First-principles data

r²SCAN run on monoclinic CaVAs2O8 [C2/m] finished: largest spin moment on one atom = 0.990 μB
SevenNet-l3i5 (machine-learned potential) run on tetragonal HgZn2SSe2 (100) [I-4m2], film 4.0 angstroms in thickness finished: surface energy = 0.18 J/m2
v2-sregTM run on rhombohedral calcium carbide CaC6 (10-10) [R-3m], film 6.2 angstroms in thickness finished: work function = 3.20 eV
PBEsol run on AlB2-type titanium diboride, La_Ti defect, 1 out of 8 finished: density of states within about 0.4 eV of the Fermi level = 0.176 states/eV per atom
LDA run on monoclinic ScSbSeTe2 [C2/m], free-standing 2D crystal, 1L finished: electron affinity = 4.38 eV
PET-OMat-S (machine-learned potential) run on CaLaSe2 [I41/amd], Br substituting for Se, 1 in 16 finished: substitution energy = 1.13 eV
LDA run on trigonal Sn2Pt3S3Se7 [P3m1] finished: density of states within about 0.4 eV of the Fermi level = 0.150 states/eV per atom
PBEsol run on rhombohedral intermetallic Ta2Nb5Co6 [R-3m] finished: formation energy = -0.24 eV/atom
r²SCAN run on Ga3Al4P4As3 [R3m], Sb substituting for P (site 2 of 4), 1 in 12 finished: substitution energy = 0.95 eV
LDA run on orthorhombic magnesium antimonide Mg5Sb (100) [Cmmm], film 8.9 angstroms in thickness (remark: doubtful: the k-mesh, or the interpolation on it, may be too coarse) finished: density of states within about 0.2 eV of the Fermi level = 0.425 states/eV per atom
TASK run on Cd2SSe [Pmm2] finished: calculated widest gap near the Fermi level = 2.070 eV, calculated gap between filled and empty levels = 2.070 eV
LDA run on rhombohedral intermetallic YAg [R-3m] finished: volume = 22.0 Å³/atom [expt.: YAg (Pm-3m): volume = 23.70 Å³/atom (diffraction)]
optB88-vdW run on CsRbHgSn [Amm2], neutral Cs vacancy, 32-atom cell (remark: doubtful: the moment doesn't fit the electron count, so bands are partly filled on this k-mesh) finished: net spin moment of the cell = 0.719 μB, largest spin moment on one atom = 0.121 μB
PBEsol run on orthorhombic hafnium selenide Hf3Se [Cmcm] finished: density of states within about 0.2 eV of the Fermi level = 0.601 states/eV per atom, shear modulus (Hill average) = 52.62 GPa, Young's modulus (Hill average) = 139.3 GPa, Poisson's ratio (Hill average) = 0.324, longitudinal speed of sound in a polycrystal = 3.923 km/s, transverse speed of sound in a polycrystal = 2.003 km/s
PBEsol run on Fe2PdNi [I4/mmm], (100) surface, 9.0 Å film finished: magnetic moment = 1.68 μB/atom
HSE06 run on orthorhombic intermetallic Ag2Cu3Al8 (110) [Cmmm], film 6.8 angstroms in thickness (remark: doubtful) finished: density of states within about 0.2 eV of the Fermi level = 0.308 states/eV per atom